La2NiN2 (space group I4/mmm) by r2SCAN+rVV10 (remark: doubtful: the average over energy may be far from the value at the Fermi level itself, and can even change the other way) => density of states within about 0.4 eV of the Fermi level 0.373 states/eV per atom
HfWTi2O8 (space group C2) by HSE06 (remark: doubtful: the cells may be in different spin or electronic states, so their differences needn't come from the stated change) => density of states within about 0.4 eV of the Fermi level 0.109 states/eV per atom, spin polarisation near the Fermi level 99.26 %, largest spin moment on one atom 0.580 μB
Cu2Si (space group P-62m), neutral silicon vacancy (site 1 of 2), 27-site supercell by HSE06 => density of states within about 0.4 eV of the Fermi level 0.199 states/eV per atom
Ba2ScRuO6 (space group Fm-3m) by PBEsol (remark: not the ground state; doubtful: the moment doesn't fit the electron count, so bands are partly filled on this k-mesh) => density of states within about 0.4 eV of the Fermi level 0.289 states/eV per atom, spin polarisation near the Fermi level 36.50 %, largest spin moment on one atom 1.471 μB; vs measured: ordered moment = 2.04 μB (for Ru, 3 K, neutron powder diffraction)
Fe7Ir (space group I4/mmm), neutral iridium vacancy, 32-site supercell by PBEsol => density of states within about 0.4 eV of the Fermi level 0.961 states/eV per atom, spin polarisation near the Fermi level 13.77 %, net spin moment of the cell 67.84 μB, largest spin moment on one atom 2.501 μB
Ba2LiAg3In2Ge2 (space group Pmm2) by SCAN => density of states within about 0.4 eV of the Fermi level 0.523 states/eV per atom
Pd7Cu (space group Fm-3m), neutral Pd vacancy (next to 12 Pd), 32-atom cell by TM (remark: doubtful) => density of states within about 0.4 eV of the Fermi level 1.349 states/eV per atom
Mg4Pd6SnPb (space group C2/m) by vdW-DF-cx => density of states within about 0.4 eV of the Fermi level 0.369 states/eV per atom
Y3Sc2SiTe5 (space group C2/m) by rev-vdW-DF2 => density of states within about 0.4 eV of the Fermi level 0.302 states/eV per atom
HfTi5Zr2O2 (space group I4/mmm) by HSE06 => density of states within about 0.4 eV of the Fermi level 0.539 states/eV per atom
ScMnFe2C (space group P4/mmm) by PBEsol => density of states within about 0.4 eV of the Fermi level 0.956 states/eV per atom, largest spin moment on one atom 1.478 μB
GeSb2Te4 (space group R-3m), iodine on the tellurium site (next to 3 Ge and 3 Te), with 25% iodine and +1.5% equibiaxial strain parallel to (0001) in the ordered crystal's frame by r²SCAN (remark: doubtful) => density of states within about 0.4 eV of the Fermi level 0.523 states/eV per atom